First-principles data

| formula | space group | case | functional | result | experiment |
|---|---|---|---|---|---|
| ScGe2SbTe5 | P3m1 | -0.8% biaxial strain in the (0001) plane | rVV10 | lattice constant a 4.250 Å; length of lattice vector c 17.39 Å; D_calc 5.799 g/cm³; nearest-neighbor distance averaged over all atoms 2.954 Å; minimum first-shell distance around Te 2.916 Å; maximum first-shell Te–neighbour separation r_max 3.170 Å | - |
| LaRu3Si2 | P6/mmm | - | PBE | lattice constant a 5.689 Å; length of lattice vector c 3.610 Å; D_calc 8.177 g/cm³; nearest-neighbor distance averaged over all atoms 2.581 Å; minimum first-shell distance around Si 2.440 Å; maximum first-shell Si–neighbour separation r_max 2.440 Å | a = 5.676, c = 3.558 Å (powder XRD at room temperature) |
| monoclinic LaTaO4 | - | +1% uniaxial strain parallel to [010] | r2SCAN | lattice constant a 7.652 Å; cell length b 5.632 Å; length of lattice vector c 7.796 Å; D_calc 7.743 g/cm³; nearest-neighbor distance averaged over all atoms 2.034 Å; minimum first-shell distance around O 1.923 Å | LaTaO4 (monoclinic P21/c): a = 7.63, b = 5.579, c = 7.822 Å (ceramic, 303 K, powder diffraction, on the paper's own axes) |
| Mg3Al2N4 | C2/c, no. 15 | +3% uniaxial strain parallel to [001] | PBE | lattice constant a 9.991 Å; cell length b 7.176 Å; length of lattice vector c 5.656 Å; D_calc 2.997 g/cm³; nearest-neighbor distance averaged over all atoms 1.996 Å; minimum first-shell distance around Al 1.896 Å | unstrained Mg3Al2N4 (hexagonal): density 3.05 g/cm³ |